Q: What does v2-sregTM give for Al<sub>5</sub>Cu<sub>2</sub> (I4/mmm, tetragonal) ((100)-plane biaxial strain: -0.75%)?
A: The near-Fermi-level density of states (DOS, window half-width ≈ 0.2 eV) is 0.363 states/eV per atom.

Q: What does LAK give for Bi<sub>2</sub>GaTi<sub>3</sub>Zr<sub>3</sub> (P-62m, hexagonal) ((0001)-plane biaxial strain: +1.6%)?
A: The near-Fermi-level density of states (DOS, window half-width ≈ 0.2 eV) is 0.312 states/eV per atom.

Task: estimate the MS2 result for CuHfSi<sub>2</sub> (P4/nmm, tetragonal).
Answer: near-Fermi-level density of states (DOS, window half-width ≈ 0.2 eV) 0.367 states/eV per atom

Task: estimate the PBEsol result for SnCoRhBaSi (Imm2, orthorhombic).
Answer: near-Fermi-level density of states (DOS, window half-width ≈ 0.2 eV) 0.364 states/eV per atom

Task: estimate the WC result for Mn3ZnGe2 (P6/mmm) (on the lattice of Mn3SnGe2).
Answer: near-Fermi-level density of states (DOS, window half-width ≈ 0.2 eV) 0.806 states/eV per atom, degree of spin polarisation around E<sub>F</sub> -14.04 % and maximum local spin moment 2.209 Bohr magnetons

Q: What does SCAN give for NiPd<sub>2</sub>TiGe<sub>2</sub> (P-4m2, tetragonal)?
A: The near-Fermi-level density of states (DOS, window half-width ≈ 0.2 eV) is 1.044 states/eV per atom.

Task: estimate the vdW-DF result for Ga<sub>6</sub>AuCa (P4/mmm, tetragonal) (pressure: 15 GPa).
Answer: near-Fermi-level density of states (DOS, window half-width ≈ 0.2 eV) 0.190 states/eV per atom

Task: estimate the PBEsol+SOC result for AgPt<sub>4</sub>Eu (F-43m, cubic) (remark: not the ground state; doubtful).
Answer: near-Fermi-level density of states (DOS, window half-width ≈ 0.2 eV) 1.587 states/eV per atom

Task: estimate the EV93 result for Fe2PtB2 (P4/mbm).
Answer: near-Fermi-level density of states (DOS, window half-width ≈ 0.2 eV) 0.585 states/eV per atom, degree of spin polarisation around E<sub>F</sub> -20.51 %, maximum local spin moment 2.149 Bohr magnetons, E<sub>MAE</sub> (easy axis > 0) -0.112 meV atom⁻¹, MCA energy density (+ easy axis, − easy plane) -1.876 MJ/m³ and local orbital moment on the most magnetic species 0.030 Bohr magnetons

Task: estimate the HSE06 result for L12 Co<sub>3</sub>V ((001)-plane biaxial strain: +2.4%).
Answer: near-Fermi-level density of states (DOS, window half-width ≈ 0.2 eV) 0.321 states/eV per atom and mean Fermi speed 4.975 10⁵ m/s

Q: What does r2SCAN give for Zr<sub>2</sub>SiGe<sub>3</sub> (C2, monoclinic)?
A: The near-Fermi-level density of states (DOS, window half-width ≈ 0.2 eV) is 0.313 states/eV per atom.

Task: estimate the PBEsol result for Fe<sub>3</sub>Ge (Fm-3m, cubic) ((110)-plane biaxial strain: +1%).
Answer: near-Fermi-level density of states (DOS, window half-width ≈ 0.2 eV) 0.771 states/eV per atom, mean Fermi speed 2.756 10⁵ m/s, degree of spin polarisation around E<sub>F</sub> -22.32 %, maximum local spin moment 2.533 Bohr magnetons and average in-plane stress (tensile positive) 3.866 GPa
Experimentally, unstrained Fe3Ge (Pm-3m) has an ordered moment of 2.2 μB (for Fe, magnetization and Mossbauer spectroscopy).

Task: estimate the PBEsol result for Zn<sub>7</sub>W (I4/mmm, tetragonal) (same cell size and shape as WNi<sub>7</sub>).
Answer: near-Fermi-level density of states (DOS, window half-width ≈ 0.2 eV) 0.189 states/eV per atom

Task: estimate the r2SCAN result for SnPbAl<sub>2</sub>Rb<sub>2</sub> (P4mm, tetragonal) (same cell size and shape as Rb<sub>2</sub>In<sub>2</sub>PbSn) (remark: doubtful).
Answer: near-Fermi-level density of states (DOS, window half-width ≈ 0.2 eV) 0.305 states/eV per atom

Task: estimate the PBEsol+SOC result for PbIrBa (P4/nmm, tetragonal) (pressure: 8 GPa).
Answer: near-Fermi-level density of states (DOS, window half-width ≈ 0.2 eV) 0.718 states/eV per atom

Task: estimate the rev-vdW-DF2 result for titanium(III) oxychloride (TiOCl) (Pmmn, orthorhombic) (under uniaxial strain of -1.5% in the [010] direction) (remark: doubtful: the average over energy may be far from the value at the Fermi level itself, and can even change the other way).
Answer: near-Fermi-level density of states (DOS, window half-width ≈ 0.2 eV) 0.509 states/eV per atom

Q: What does v2-sregTM give for Pt<sub>3</sub>Se (Cmcm, orthorhombic) (pressure: 4 GPa)?
A: The near-Fermi-level density of states (DOS, window half-width ≈ 0.2 eV) is 0.664 states/eV per atom.

Q: What does r2SCAN give for GaRuH<sub>6</sub> (R-3, rhombohedral)?
A: The near-Fermi-level density of states (DOS, window half-width ≈ 0.2 eV) is 0.197 states/eV per atom, the degree of spin polarisation around E<sub>F</sub> is -99.01 % and the maximum local spin moment is 0.617 Bohr magnetons.

Task: estimate the WC result for iridium monoboride (IrB) (Cmcm, orthorhombic) ((010)-plane biaxial strain: +1.5%).
Answer: near-Fermi-level density of states (DOS, window half-width ≈ 0.2 eV) 0.116 states/eV per atom

Q: What does PBEsol give for Ga<sub>5</sub>NiMoHf (Pmm2, orthorhombic)?
A: The near-Fermi-level density of states (DOS, window half-width ≈ 0.2 eV) is 0.524 states/eV per atom.

Q: What does HSE06 give for Ta3Nb7 (C2/m)?
A: The near-Fermi-level density of states (DOS, window half-width ≈ 0.2 eV) is 1.151 states/eV per atom.

Q: What does PBEsol give for Pt<sub>6</sub>TiAl (P4/mmm, tetragonal)?
A: The near-Fermi-level density of states (DOS, window half-width ≈ 0.2 eV) is 0.504 states/eV per atom.

Q: What does MS-PBEl give for PtSn4 (Ccce) (-0.5% uniaxial strain along [100])?
A: The near-Fermi-level density of states (DOS, window half-width ≈ 0.2 eV) is 0.318 states/eV per atom.

Q: What does r2SCAN give for Sn<sub>2</sub>PbBeAs<sub>4</sub> (I-4, tetragonal)?
A: The near-Fermi-level density of states (DOS, window half-width ≈ 0.2 eV) is 0.455 states/eV per atom.

Task: estimate the r2SCAN result for Pu<sub>2</sub>O<sub>2</sub>Se (P-3m1, trigonal) (remark: doubtful).
Answer: near-Fermi-level density of states (DOS, window half-width ≈ 0.2 eV) 0.635 states/eV per atom and degree of spin polarisation around E<sub>F</sub> 100 %

Q: What does r2SCAN give for Al<sub>5</sub>FeHf (P4/mmm, tetragonal) (pressure: 5 GPa)?
A: The near-Fermi-level density of states (DOS, window half-width ≈ 0.2 eV) is 0.354 states/eV per atom.

Q: What does vdW-DF-cx give for Mo2Co3Al (Cmmm) (at 6 GPa)?
A: The near-Fermi-level density of states (DOS, window half-width ≈ 0.2 eV) is 0.777 states/eV per atom.

Q: What does SOGGA give for Si<sub>5</sub>Ge<sub>3</sub>C<sub>2</sub> (Cm, monoclinic) (pressure: 9 GPa)?
A: The near-Fermi-level density of states (DOS, window half-width ≈ 0.2 eV) is 0.087 states/eV per atom.

Q: What does MS2 give for L12 Pt3In (Pm-3m)?
A: The near-Fermi-level density of states (DOS, window half-width ≈ 0.2 eV) is 0.723 states/eV per atom and the mean Fermi speed is 4.033 10⁵ m/s.

Task: estimate the PBEsol result for NiCoCeAs<sub>2</sub> (P4/nmm, tetragonal) (under uniaxial strain of -1.2% in the [110] direction).
Answer: near-Fermi-level density of states (DOS, window half-width ≈ 0.2 eV) 0.812 states/eV per atom, E<sub>strain</sub> 1.089 meV atom⁻¹ and applied uniaxial stress (σ > 0 for tension) -1.771 GPa

Task: estimate the PBEsol result for Zn<sub>3</sub>AuCd<sub>2</sub> (R-3m, rhombohedral) ((0001)-plane biaxial strain: +2%).
Answer: near-Fermi-level density of states (DOS, window half-width ≈ 0.2 eV) 0.234 states/eV per atom and average in-plane stress (tensile positive) 2.390 GPa

Q: What does rev-vdW-DF2 give for InAlAu<sub>2</sub>O<sub>4</sub> (R-3m, rhombohedral) (same cell size and shape as Au<sub>2</sub>AlGaO<sub>4</sub>)?
A: The near-Fermi-level density of states (DOS, window half-width ≈ 0.2 eV) is 0.074 states/eV per atom.